Compound, Space group, System, Theory, Remark, Mean atomic volume [Å3/atom], experiment
Zr3Rh2Ga4, P-6, -, r2SCAN+SOC, -, 17.2, -
tetragonal CaTiO3, I4/mcm, +2.4% uniaxial strain along [100], DFT (r2SCAN), -, 11.4, "unstrained CaTiO3 (I4/mcm): volume 11.76 Å³/atom (298 K, diffraction)"
intermetallic FeAl₅, P-62m, AFM stacking of FM (10-11) layers, DFT (r2SCAN), -, 14.3, -
CdMoF6, R-3, +1.6% biaxial strain in the (0001) plane, DFT (PBEsol), -, 15.7, -
intermetallic SrAu₂Ga₂, P4/nmm, pressurized to 1 GPa, HSEsol+SOC, -, 20.4, -
fcc elemental rhodium, -, "ε_[111] = +2.4%, uniaxial", PET-MAD-S 1.6 (machine-learned potential), -, 13.9, unstrained Rh (Fm-3m): volume 13.75 Å³/atom (diffraction)
intermetallic Ca₅Au₄Mg, P4/mmm, "ε_[001] = -1.2%, uniaxial", DFT (r2SCAN), -, 24.9, -
Ni3AuC, Pm-3m, -, r2SCAN+rVV10, -, 11.0, -
FeB-type zirconium monogermanide, -, -2.25% isotropic strain within the (001) plane, DFT (PBEsol), -, 17.7, -
intermetallic Rh₃Pt₄, Immm, pressurized to 4 GPa, DFT (PBEsol), -, 14.2, -
MgCd2HgS4, P3m1, -, hybrid DFT (HSE06), -, 24.9, -
Al₃Y₃AgCuHg, P-6, -, DFT (PBEsol), -, 20.3, -
ordered PbS₀.₇₅Te₀.₂₅, C2/m, -, DFT (r2SCAN), -, 28.5, -
indium aluminum arsenide (InAl₂As₃), Cc, -, hybrid DFT (HSE06), -, 24.5, -
C₈H₈N₁₈O₈, P-1, +2% isotropic strain within the (001) plane, SevenNet-0+D3(BJ) (machine-learned potential), doubtful: it relaxed to a cell whose proportions differ from the given one's by over 8%, 11.1, "unstrained C8H8N18O8 (P-1): volume 10.31 Å³/atom (85 K, diffraction)"
Zr₂MnIr₂CuAl₂, P-4m2, -, HSE03, -, 15.2, -